GeBi2Te4 [R-3m] | PBE | E_f: -0.01 eV per atom [experiment: formation enthalpy = -0.169 eV/atom]
Ta3Sb [Pm-3n] | PET-OMat-S (machine-learned potential) | E_f: -0.09 eV per atom
In3GaSbAs3 [Pm] | PBE | E_f: -0.18 eV per atom
Ru2HfN3 [P-3m1] | TPSS (remark: doubtful: it includes the strain energy of another functional's geometry) | E_f: -0.22 eV per atom
TiLaAsO6 [P312] | r2SCAN (remark: doubtful: it includes the strain energy of another functional's geometry) | E_f: -2.82 eV per atom
Nb2TaCN2 [P3m1] | LAK | E_f: -0.95 eV per atom
WVCP [R3m] | PW91 (remark: doubtful: it includes the strain energy of another functional's geometry) | E_f: -0.34 eV per atom
aluminum tantalate [P-4m2] | rev-vdW-DF2 | E_f: -2.96 eV per atom
Ta2YLuO8 [P2] | revPBE | E_f: -3.17 eV per atom
InBN2 [P3m1] | AM05 | E_f: -0.04 eV per atom
ordered Cs0.5Na0.5PbI3 [P4/mmm] | PBEsol | E_f: -1.00 eV per atom
calcium hydride [P4_2/mnm] | r2SCAN | E_f: -0.55 eV per atom [experiment: CaH2 (Pnma): formation enthalpy = -186.2 kJ/mol (298 K)]
Na2GeO3 [Cmc21] | SevenNet-l3i5 (machine-learned potential) | E_f: -1.80 eV per atom
CdBaSb2 [I4/mmm] | SCAN (remark: doubtful: it includes the strain energy of another functional's geometry) | E_f: -0.71 eV per atom
Eu3In2O5F2 [I4/mmm] | PBEsol | E_f: -2.47 eV per atom
C14 Mn2Ti | PBEsol (remark: doubtful: it includes the strain energy of another functional's geometry) | E_f: -0.32 eV per atom [experiment: formation enthalpy = -87 kJ/mol (give or take 0.023, at 298 K, by drop calorimetry)]
Cr2SbO5 [I4_1/amd] | PBE+U | E_f: -1.91 eV per atom
Pb2SSe [R-3m] | PBE (remark: doubtful: it includes the strain energy of another functional's geometry) | E_f: -0.55 eV per atom
cadmium pyrophosphate [C2/m] | r2SCAN | E_f: -2.12 eV per atom
ordered NbSb0.25As0.25P0.5 [Pc] | PET-OMat-S (machine-learned potential) | E_f: -0.62 eV per atom
InYB2N4 [Pmmm] | PET-MAD-S 1.6 (machine-learned potential) | E_f: 0.74 eV per atom
Zr3WSeTe7 [Pm] | rev-vdW-DF2 | E_f: -0.63 eV per atom
In3GaO6 [R3] | SevenNet-0 (machine-learned potential) | E_f: -1.64 eV per atom
CaHfB4C4 [P4/m] | PBEsol | E_f: -0.33 eV per atom